First-principles data

When SrCN2 (R-3m) is measured, the volume is 17.12 Å³/atom (293 K, diffraction). β-strontium cyanamide (R-3m, #166) was studied in DFT-PBEsol, where its volume equals 16.9 Å³ per atom.
MgHfCuZn (F-43m, #216) was studied in optPBE-vdW, where its compression modulus equals 95 GPa.
SrCaS2 (R-3m) (+2% biaxial strain in the (10-10) plane) was studied in DFT-HSE06, where its theoretical smallest valence-to-conduction band gap at the same k-point equals 4.110 eV.
Ta6O (C2/m) (at 5 GPa) was studied in BEEF-vdW, where its mean density of states in a window of roughly ±0.2 eV centred on E$_F$ equals 0.526 states/eV per atom.
SrPbCu$_2$P$_2$ (P-3m1, #164) was studied in DFT-r2SCAN, where its density equals 6.596 g/cm3, its average distance from each atom to its closest neighbor equals 2.595 angstrom, its a equals 4.028 angstrom, its lattice parameter c equals 8.668 angstrom and its P-site bond length averaged over the 3 nearest neighbours equals 2.333 angstrom.
WMoSi4 (P4/mmm) was studied in DFT-PBEsol, where its phonon resistivity ρ$_{ph}$ perpendicular to c at T = 300 K equals 15.69 μΩ-cm, its phonon contribution to the c-axis resistivity at 300 K equals 10.75 μΩ-cm, its electron-phonon coupling constant λ equals 0.093 and its electron mean free path at 300 K equals 38.10 nm.
orthorhombic lanthanum yttrium oxide (Pnma, #62) (+1.2% biaxial strain in the (001) plane) was studied in DFT-r2SCAN, where its volume equals 15.5 Å³ per atom.
Within DFT-r2SCAN, Ta$_5$Mo (P4/mmm, #123) is found to have a minimum optical phonon frequency ω$_{min}$ at the Γ point (imaginary modes negative) of 43.12 cm-1.